Computed values

## D023 hafnium trialuminide(100) slab, 3.9 Å slab
GGA-PBE results
remark: doubtful: it includes the strain energy of another functional's geometry
E_surf: 1.76 J m⁻²

## bismuth vanadate (BiVO4) (space group P4/nbm, no. 125)
r2SCAN+rVV10 results
V/N: 12.5 Å³ per atom
experiment: BiVO4 (Pbcn): volume 13.51 Å³/atom (diffraction)

## Na4Ag4Se2TeS (space group I4mm)
GGA-PBE results
remark: doubtful: the gap is so narrow that the bands may be inverted
hole conductivity effective mass (directional harmonic mean): 0.153 m0

## Ta3HfC4 (space group Pm-3m, no. 221), point defect N_C (next to 2 Hf and 4 Ta), 1 out of 16
r²SCAN results
a-axis length: 4.501 angstrom
average distance from the dopant site to its 6 nearest neighbors: 2.305 angstrom
change in cell volume per atom: -0.176 %

## RhO2 (space group P42/mnm), F substituting for O, 25% F
LDA results
remark: doubtful: the average over energy may be far from the value at the Fermi level itself, and can even change the other way
DOS near EF (about ±0.4 eV): 0.583 states/eV per atom

## Ru2TaTi(110) slab (space group P4/mmm, no. 123), 6.6 Å slab
GGA-PBE results
workfunction: 4.57 eV

## Pt2STe3 (space group P3m1, no. 156)
PBE+D3(BJ) results
DOS near EF (about ±0.4 eV): 0.363 states/eV per atom

## MoWSe2Te2 (space group Pmn21, no. 31), ultrathin sheet, number of layers: 1
LDA results
remark: doubtful
ionization potential (IP): 4.90 eV

## MoNbN2 (space group P-6m2, no. 187), point defect Ti_Mo, 1 out of 9
GGA-PBEsol results
ΔE_sub: -4.12 eV

## TaNbTe4Se4 (space group P2)
GGA-PBEsol results
average distance d_avg from Te to the 5 nearest atoms: 2.968 angstrom
average distance d_avg from Se to the 5 nearest atoms: 2.860 angstrom

## Ba2SrSi6 (space group P-3m1), (11-20) surface, 6.0 Å film
GGA-PBEsol results
E_surf: 0.70 J m⁻²

## rh-indium oxide(10-11) slab, 9.2 Å slab
GGA-PBEsol results
remark: doubtful: it includes the strain energy of another functional's geometry
E_surf: 1.50 J m⁻²